[MACE-MPA-0 (machine-learned potential)] CaZrCo4Si4 (C2/m, monoclinic): heat of formation = -0.7 eV per atom
[PET-OMat-S+D3(BJ) (machine-learned potential)] Y4As2S3 (P-6m2, hexagonal), Zr on the Y site (6-fold site), 1 in 12: substitutional energy = 1.3 eV
[PBE+D3] SrZn2Ag(110) slab (P4/mmm, tetragonal), 12.1 Å film: D(E) averaged from about 0.2 eV below to about 0.2 eV above EF = 0.499 states/eV per atom
[EAM (force field)] MoW3Pt6Au6 (I4mm, tetragonal): volume = 17 Å3/atom
[HSE06@PBE] Ge4Si(100) slab (C2/m, monoclinic), 17.1 Å film, hydrogen-capped: calculated lowest direct bandgap = 1.485 eV [observed: Si0.2Ge0.8 (hexagonal (lonsdaleite, 2H) random alloy, P63/mmc): band gap 0.57 eV (nanostructure, 4 K, photoluminescence)]
[PET-MAD-S 1.6 (machine-learned potential)] NbWAl10 (P312, trigonal), Ta on the Nb site, 1 in 4: substitutional energy = 0.2 eV
[DFT (PBE)] TiIrO4 (Cmmm, orthorhombic): heat of formation = -1.8 eV per atom
[DFT (PBE)] α-KHF2(100) slab (I4/mcm, tetragonal), 13.7 Å film: electron affinity (EA) = 0.8 eV
[DFT (PBE)] Li5TiP3 (P-1), neutral Li-on-Ti antisite, 36-atom cell (remark: doubtful): net spin magnetisation per cell = 0.002 μ_B, maximum site-projected spin moment = 0.000 μ_B
[DFT (PBEsol)] GeSi13 (Cm), neutral Ge-on-Si antisite (site 3 of 13), 42-atom cell: calculated max. energy gap near EF = 0.480 eV, calculated E_gap (HOMO-LUMO) = 0.480 eV
[DFT (LDA)] Mg2ZnO3 (P2/m, monoclinic), neutral vacant O site (site 3 of 4), 24-atom cell: average outward relaxation of the first-neighbor shell around the defect = -0.042 Å, largest displacement magnitude among host-lattice atoms = 0.327 Å
[MACE-MPA-0 (machine-learned potential)] CuSnAs2 (I-42d, tetragonal): G_VRH = 20.22 GPa, aggregate Young's modulus Y (VRH) = 54.55 GPa, stiffness matrix element C11 = 77.18 GPa, stiffness matrix element C12 = 51.04 GPa, stiffness matrix element C13 = 51.42 GPa, stiffness matrix element C33 = 78.58 GPa
[PBE+D3] Ge3Si2C(100) slab (Imm2, orthorhombic), 5.4 Å film: surface energy per unit area = 1.0 J/m2
[DFT (PBEsol)] Hf2ZrTiO8 (Pm), neutral Hf vacancy (site 1 of 2), 24-atom cell, from the pure elements: defect formation energy = 16.4 eV
[DFT (PBE)] HfZrSi2, film with its surfaces parallel to the (100) planes, about 11 Å thick (on the ordered crystal's own axes), with Ta for the outermost Zr: electron work function = 4.1 eV
[DFT (PBE)] HgZnSe2 (P3m1) (remark: without LO-TO splitting): top zone-centre optical mode = 194 cm⁻¹
[DFT (r2SCAN)] α-quartz BeF2(0001) slab, 5.3 Å film (remark: doubtful): average nearest-neighbor distance = 1.469 Å, separation of the closest pair of atoms = 1.403 Å
[DFT (PBE)] CsCl-type LiAg(110) slab (Pm-3m, cubic), 9.0 Å film: average nearest-neighbor distance = 2.723 Å, film thickness measured between the outermost atomic centers = 7.119 Å, separation of the closest pair of atoms = 2.680 Å
[DFT (PBE)] HfSn, (11-20) film, about 8 Å thick, with Be for the outermost Hf: electron work function = 4.1 eV
[DFT (PBE)] In2GaAl3P5N (P31m, trigonal): hole conductivity effective mass (directional harmonic mean) = 0.269 m₀, enthalpy of mixing ΔH_mix from the P31m end members In2GaAl3N6 and In2GaAl3P6 = 65.52 meV/atom
[PBEsol+D3] InGaS2 (R3m, rhombohedral): volume = 23 Å3/atom
[DFT (LDA)] HfZrTi4N6 (C2/m), neutral N vacancy (next to 1 Hf, 3 Ti and 2 Zr), 24-atom cell: D(E) averaged from about 0.4 eV below to about 0.4 eV above EF = 0.394 states/eV per atom
[PBE+D3(BJ)] gamma-Ge3N4, In on the Ge site (4-fold site), 8.33% In (remark: doubtful: the moment doesn't fit the electron count, so bands are partly filled on this k-mesh): net spin magnetisation per cell = 0.813 μ_B, maximum site-projected spin moment = 0.043 μ_B
[PBE+D3(BJ)] WMoSe3Te (P3m1, trigonal): a-axis lattice constant = 3.334 Å, c-axis length = 12.98 Å